Computed values

At the r2SCAN level, Y3Ni2 (space group Cmmm) shows a cell volume per atom of 22.9 Å³ per atom. As measured, Y3Ni2 (P41212) has a volume of 23.09 Å³/atom (diffraction).
At the r2SCAN level, FeNiP (space group Pnma) shows a cell volume per atom of 10.9 Å³ per atom.
According to PBE, Cs2CrSnCl6 (space group Fm-3m) has a cell volume per atom of 30.4 Å³ per atom.
At the r2SCAN level, ordered NaI0.5Cl1.5 (space group P6_3/mmc) shows a cell volume per atom of 28.1 Å³ per atom.
At the r2SCAN level, Fe2GaGeN4 (space group I-4) shows a cell volume per atom of 11.3 Å³ per atom.
According to r2SCAN, Sr2NiH4 (space group C2/m) has a cell volume per atom of 15.2 Å³ per atom.
According to r2SCAN, HfPt2Cu (space group I4/mmm) has a cell volume per atom of 15.4 Å³ per atom.
According to r²SCAN+rVV10, Cs3IO(IO3)2 (space group P1) has a cell volume per atom of 22.5 Å³ per atom.
According to r2SCAN, ScW3OsB5 (space group Cmcm) has a cell volume per atom of 10.5 Å³ per atom.
At the r2SCAN level, Sc2Cu3Sn3 (space group P63/mcm) (no spin) shows a cell volume per atom of 19.8 Å³ per atom.
According to r²SCAN+rVV10, NaCuFe2S4 (space group Cm) has a cell volume per atom of 21.3 Å³ per atom.
At the HSE06 level, wurtzite magnesium sulphide shows a cell volume per atom of 22.7 Å³ per atom. When MgS (Fm-3m) is measured, the volume is 17.61 Å³/atom (diffraction).
According to r²SCAN+rVV10, Sr2BN2Cl (space group R-3m) has a cell volume per atom of 20.4 Å³ per atom. As measured, Sr2BN2Cl (Pnma) has a volume of 19.87 Å³/atom (diffraction).
At the r²SCAN+rVV10 level, Sr2Bi2O4Te (space group I41/amd) shows a cell volume per atom of 24.9 Å³ per atom.
According to r2SCAN, Gd3Pt13Pb2 (space group Imm2) has a cell volume per atom of 18.4 Å³ per atom.
At the r2SCAN level, Gd2Hf5B10C3 (space group Cmmm) shows a cell volume per atom of 11.0 Å³ per atom.